When HfSiO4 (I41/amd) is calculated with revTPSS, the volume is 10.8 Å³/atom. Measurements on it find a volume of 10.73 Å³/atom (diffraction).
When Ag2InGaTe4 (I-42m) is calculated with r2SCAN+D3(BJ)-ATM, the volume is 31.9 Å³/atom.
When Ag₅Al (P4/mmm, #123) (under uniaxial strain of -1.5% in the [100] direction) is calculated with LDA, the volume is 15.8 Å³/atom.
When As₂B₂GaN (P3m1, #156) is calculated with LDA, the volume is 12.8 Å³/atom.